Crystal  Space group  System  experiment  Functional  Remark  Volume [Å^3/atom]
thallium bismuth diselenide (TlBiSe₂)  R3m  -  -  r2SCAN  -  30
AuErY₂Zn₂  P-3m1  -  -  HSE06  doubtful  23
Cs₂S₂Se₂Sn₂Sr  C2/m  -  -  PET-MAD-S 1.6+D3(BJ) (machine-learned potential)  -  33
AgCuF6  R-3  -  -  LDA  -  12
Fr₂H₆Pd  Fm-3m  at 3 GPa  -  PBEsol+D3(BJ)  -  17
AuCa₂Sr  P4mm  -  -  r2SCAN  -  35
GeMgPdPt  Pmmm  -  -  mBEEF  -  15
β-magnesium pyrovanadate  -  -2% biaxial strain in the (010) plane  unstrained Mg2V2O7 (P-1): volume 12.13 Å³/atom (diffraction)  PET-MAD-S 1.6 (machine-learned potential)  -  12
ordered AgGe₀.₅Si₀.₅Te₂  Fmm2  -  -  rMS-RPBEl  -  31
HfLi₃NaS₄  P-43m  -  -  vdW-DF3-opt1  -  24
F₄NbRb₂  Fmmm  -  -  PET-OMat-S (machine-learned potential)  -  20
CFO₃RbSr  P-6m2  -  volume 16.65 Å³/atom (293 K, diffraction)  PBEsol  -  16
InSeS2  P1  -  -  PET-OMat-S+D3(BJ) (machine-learned potential)  -  25
GeHfO₈Pb₂  Imm2  -  -  BEEF-vdW  -  13
AgNiZn₂  P4/mmm  -  -  r2SCAN+rVV10  -  13
Cu2InGaS4  I-4  -  -  PET-OMAD-S (machine-learned potential)  -  19
mercury oxide (HgO)  P3₂21  +1.5% biaxial strain in the (11-20) plane  unstrained HgO (Imm2): volume 16.13 Å³/atom (diffraction)  r2SCAN+D3(BJ)  -  17
dimagnesium tricarbide (Mg₂C₃)  C2/m  -  -  LDA  -  10
sulfur(IV) oxide (SO₂)  P2₁2₁2₁  at 2 GPa  SO2 (Aea2) at ambient pressure: volume 18.45 Å³/atom (143 K, diffraction)  r2SCAN+D3(BJ)-ATM  -  15
MgScZr₄  Cmmm  -  -  PET-MAD-S 1.6 (machine-learned potential)  -  24
CuInO₆Sn₂  R3  -  -  BEEF-vdW  -  13
N₃Nb₄  R-3m  -  -  SOGGA  -  12
Au₂CuZn  P4mm  -  -  r2SCAN+rVV10  -  15
C₄Si₂TiW  P3m1  -  -  HISS  -  11